Formula & Symmetry & Case & Theory & Remark & Result & lab value \\
\hline
ScBi$_{3}$Sb$_{2}$Te$_{9}$ & P3m1 & Pb substituting for Bi ($\mathrm{Pb_{Bi}}$) (site 3 of 3), substitution level 1/9 & HSE06+D3(BJ) & - & computed max. energy gap near E$_{F}$ 0.421 eV; computed energy separation between the highest filled and lowest empty states 0.000 eV & - \\
NaAgCl$_{6}$ & P$\bar{1}$ & neutral Na self-interstitial ($\mathrm{Na_{i}}$), supercell of 32 atoms & rVV10 & - & computed max. energy gap near E$_{F}$ 1.317 eV; computed energy separation between the highest filled and lowest empty states 0.000 eV & - \\
Y$_{4}$S$_{3}$O$_{4}$ & Amm2 & N substituting for O ($\mathrm{N_{O}}$) (site 2 of 3), substitution level 1/12 & CAM-B3LYP & doubtful & computed max. energy gap near E$_{F}$ 3.049 eV & - \\
In$_{5}$As$_{3}$S$_{3}$ & Pm & - & r²SCAN & - & computed max. energy gap near E$_{F}$ 0.654 eV; computed energy separation between the highest filled and lowest empty states 0.654 eV & - \\
Cu$_{3}$Ga$_{3}$Se$_{2}$Te$_{4}$ & C2 & Ni substituting for Cu ($\mathrm{Ni_{Cu}}$) (site 3 of 3), with 16.7% nickel & HSE & - & computed max. energy gap near E$_{F}$ 1.117 eV; computed energy separation between the highest filled and lowest empty states 1.117 eV; net μ$_{spin}$ per cell 1 Bohr magnetons; highest spin moment of any atom 0.953 Bohr magnetons & - \\
triclinic CaGe$_{2}$O$_{5}$ & - & W substituting for Ca ($\mathrm{W_{Ca}}$), substitution level 1/4 & HSE & doubtful: the moment doesn't fit the electron count, so bands are partly filled on this k-mesh & computed max. energy gap near E$_{F}$ 2.184 eV; computed energy separation between the highest filled and lowest empty states 0.000 eV; net μ$_{spin}$ per cell 3.25 Bohr magnetons; highest spin moment of any atom 1.633 Bohr magnetons & - \\
Al$_{6}$PAsSb$_{4}$ & P1 & - & HSE & - & computed max. energy gap near E$_{F}$ 1.490 eV; computed energy separation between the highest filled and lowest empty states 1.490 eV & - \\
ramsdellite titania & Pnma & - & B3LYP & - & computed max. energy gap near E$_{F}$ 4.400 eV; computed energy separation between the highest filled and lowest empty states 4.400 eV & TiO2 (phase not stated): band gap 3.0 eV (bulk) \\
chalcopyrite copper aluminium diselenide & - & Ag substituting for Al ($\mathrm{Ag_{Al}}$), substitution level 1/8 & HSE & doubtful: the run may have ended in a false, metastable or unconverged electronic or spin state & computed max. energy gap near E$_{F}$ 1.909 eV; computed energy separation between the highest filled and lowest empty states 0.000 eV; net μ$_{spin}$ per cell 0.000 Bohr magnetons; highest spin moment of any atom 0.000 Bohr magnetons & undoped CuAlSe2 (I-42d): band gap 2.6 eV \\
Ga$_{7}$P$_{5}$As$_{2}$ & Imm2 & - & r2SCAN+SOC & - & computed max. energy gap near E$_{F}$ 1.576 eV; computed energy separation between the highest filled and lowest empty states 1.576 eV & - \\
Ge$_{7}$Si$_{9}$ & Cm & P substituting for Si ($\mathrm{P_{Si}}$) (site 7 of 9), with 3.7% phosphorus & r²SCAN & doubtful: the k-mesh, or the interpolation on it, may be too coarse & computed max. energy gap near E$_{F}$ 0.587 eV & - \\
Ag$_{3}$PSe$_{4}$ & Pmn2$_{1}$ & Sn substituting for Ag ($\mathrm{Sn_{Ag}}$) (site 1 of 2), with 16.7% tin & HSE & - & computed max. energy gap near E$_{F}$ 1.008 eV; computed energy separation between the highest filled and lowest empty states 0.000 eV & - \\
Ca2Nb2O7 & Fd-3m & Ag substituting for Ca, 1 in 8 & GGA-PBEsol & - & computed max. energy gap near E$_{F}$ 1.379 eV; computed energy separation between the highest filled and lowest empty states 0.167 eV & undoped Ca2Nb2O7 (phase not stated): band gap 4.3 eV (powder) \\
defect stannite zinc gallium selenide & - & Si substituting for Ga ($\mathrm{Si_{Ga}}$), substitution level 1/10 & vdW-DF3-opt1 & - & computed max. energy gap near E$_{F}$ 0.966 eV; computed energy separation between the highest filled and lowest empty states 0.000 eV & undoped ZnGa2Se4 (defective stannite, I-42m): band gap 2.44 eV (single crystal, 0 K, temperature-dependent optical absorption) \\
CdAs$_{2}$ (cadmium diarsenide) & I4$_{1}$22 & Pb substituting for As ($\mathrm{Pb_{As}}$), substitution level 1/16 & r2SCANh & doubtful: a hybrid seldom loses a moment, so this one has probably kept a false state from its start & computed max. energy gap near E$_{F}$ 0.214 eV; computed energy separation between the highest filled and lowest empty states 0.000 eV; net μ$_{spin}$ per cell 0.000 Bohr magnetons; highest spin moment of any atom 0.000 Bohr magnetons & undoped CdAs2 (I4122): band gap 1.0 eV (298 K) \\
MgGeAs$_{2}$ (magnesium germanium arsenide) & I$\bar{4}$2d & - & HSE & - & computed max. energy gap near E$_{F}$ 1.522 eV; computed energy separation between the highest filled and lowest empty states 1.522 eV & - \\
Ca$_{2}$NCl (calcium nitride chloride) & P6$_{3}$/mmc & - & DD-RSH-CAM & - & computed max. energy gap near E$_{F}$ 4.628 eV; computed energy separation between the highest filled and lowest empty states 4.628 eV & - \\
Na$_{3}$LiI$_{4}$ & Cmmm & neutral Na vacancy defect ($\mathrm{Vac_{Na}}$) (site 1 of 2), supercell of 32 atoms & GGA-PBEsol & - & computed max. energy gap near E$_{F}$ 3.777 eV; computed energy separation between the highest filled and lowest empty states 0.000 eV & - \\
Zn$_{4}$P$_{6}$N$_{12}$Se & I$\bar{4}$3m & - & B3PW91 & - & computed max. energy gap near E$_{F}$ 6.109 eV; computed energy separation between the highest filled and lowest empty states 6.109 eV & - \\
BaAgBiSe$_{3}$ & P2$_{1}$/m & Sb substituting for Bi ($\mathrm{Sb_{Bi}}$), substitution level 1/4 & HSE & - & computed max. energy gap near E$_{F}$ 1.476 eV; computed energy separation between the highest filled and lowest empty states 1.476 eV & - \\
MgCd$_{3}$Zn$_{2}$Se$_{6}$ & Cm & As substituting for Se ($\mathrm{As_{Se}}$) (site 4 of 6), substitution level 1/18 & HSE03 & - & computed max. energy gap near E$_{F}$ 0.980 eV; net μ$_{spin}$ per cell 1 Bohr magnetons; highest spin moment of any atom 0.254 Bohr magnetons & - \\
PtS (platinum monosulfide) & P4$_{2}$/m & - & SCAN & - & computed max. energy gap near E$_{F}$ 0.407 eV; computed energy separation between the highest filled and lowest empty states 0.407 eV & PtS (P42/mmc): optical gap 0.8 eV (298 K) \\
HgZn2Se2Te & P3m1 & - & r²SCAN & - & computed max. energy gap near E$_{F}$ 0.426 eV; computed energy separation between the highest filled and lowest empty states 0.426 eV & - \\
CsTe4 & P21/c & Cl substituting for Te (site 3 of 4), 1 in 32 & OFR2 & - & computed max. energy gap near E$_{F}$ 0.464 eV; computed energy separation between the highest filled and lowest empty states 0.000 eV & - \\